Q: What does rev-vdW-DF2 give for Cr<sub>3</sub>Si (space group Pm-3n, No. 223)?
A: The density of states within about 0.2 eV of the Fermi level is 0.691 states/eV per atom.

Task: estimate the PET-OMAD-S (machine-learned potential) result for Cd3HgTe4 (space group P-43m).
Answer: transverse speed of sound in a polycrystal 1.404 km/s and elastic Debye temperature 144.8 K

Q: What does DFT-PBEsol give for cubic CaF<sub>2</sub>?
A: The lattice constant a is 5.425 Å, the density is 3.248 g/cm³, the mean distance to the nearest neighbour is 2.349 Å, the shortest distance from F to its first shell of neighbours is 2.349 Å and the longest distance from F to its first shell of neighbours is 2.349 Å.
Experiment gives CaF2 (Fm-3m) a = 5.462 Å (X-ray powder diffraction standard) and a density of 3.19 g/cm³ (single crystal).

Q: What does DFT-r2SCAN give for rock-salt ScAs (space group Fm-3m, No. 225) (+1% (001) biaxial strain)?
A: The resistivity times mean free path, ρλ (along c) is 54.25 10⁻¹⁶ Ω m², the energy relative to the unstrained cell is 2.830 meV/atom and the mean in-plane stress, positive in tension is 2.141 GPa.

Q: What does DFT-PBEsol give for zinc-blende SiGe (-1.5% (001) biaxial strain)?
A: The volume is 20.8 Å³ per atom.

Task: estimate the DFT-PBEsol result for LuBS<sub>3</sub> (space group R-3c, No. 167).
Answer: formation energy -1.14 eV per atom

Task: estimate the DFT-PBEsol result for Mo<sub>3</sub>RuN<sub>4</sub> (space group P-6m2, No. 187).
Answer: volume 9.9 Å³ per atom

Q: What does DFT-PBEsol give for Na (space group Im-3m, No. 229)?
A: The electron-phonon coupling constant λ is 0.182 and the electrons' mean free path at 300 K is 38.89 nm.
Experimentally, it has an electron–phonon coupling constant of 0.16 (recommended thermodynamic lambda).

Task: estimate the Stillinger-Weber (force field) result for Cd<sub>4</sub>SeS<sub>3</sub> (space group Cm, No. 8).
Answer: energy of mixing from CdSe and CdS in the P63mc structure 4.650 meV/atom

Task: estimate the LDA (VWN) result for NiCuSn (space group P3m1).
Answer: calculated band gap 0.00 eV

Task: estimate the rev-vdW-DF2 result for BAs (space group P-6m2, No. 187).
Answer: elastic constant C33 22.80 GPa, elastic constant C44 5.27 GPa and Poisson's ratio (Hill average) 0.233
Experiment gives BAs (cubic, F-43m) a Poisson's ratio of 0.22.

Task: estimate the GW (G₀W₀@PBE) result for ZnSe (+2% (001) biaxial strain).
Answer: calculated smallest direct gap 2.196 eV
Measurements on unstrained ZnSe (sphalerite, F-43m) find a band gap of 2.58 eV (at Γ).

Task: estimate the DFT-PBEsol result for TaP (space group P63/mmc).
Answer: density 11.44 g/cm³, mean distance to the nearest neighbour 2.517 Å, lattice constant a 3.257 Å, lattice constant c 6.696 Å and mean distance from the Ta site to its 6 nearest neighbours 2.517 Å
Experiment gives TaP (NbAs type, I41md) a density of 10.9 g/cm³.

Task: estimate the DFT-PBEsol result for LaB<sub>6</sub> (space group Pm-3m, No. 221) (-2.4% (001) biaxial strain, out-of-plane dimension fixed).
Answer: resistivity from phonons at 300 K (in the basal plane) 5.540 μΩ cm, resistivity from phonons at 300 K (along c) 5.594 μΩ cm, electron-phonon coupling constant λ 0.194 and electrons' mean free path at 300 K 29.30 nm
In the lab, unstrained LaB6 (CaB6 type, Pm-3m) shows a resistivity of 15 μΩ cm. In the lab, unstrained LaB6 (Pm-3m) shows an electron–phonon coupling constant of 0.33 (by McMillan's formula, from superconducting transition temperature). In the lab, unstrained LaB6 (simple cubic, CsCl-type, Pm-3m) shows a resistivity of 15 μΩ cm (293 K).

Q: What does PW91 give for ZnMgO<sub>2</sub> (space group P-4m2, No. 115)?
A: The calculated smallest direct gap is 1.972 eV.
As measured, ZnMgO2 (alloy, P63mc) has a band gap of 4.5 eV (film).

Q: What does DFT-PBE give for GaAs (external pressure of 4 GPa)?
A: The volume is 22.4 Å³ per atom.
Experimentally, GaAs (F-43m) at ambient pressure has a volume of 22.59 Å³/atom (diffraction).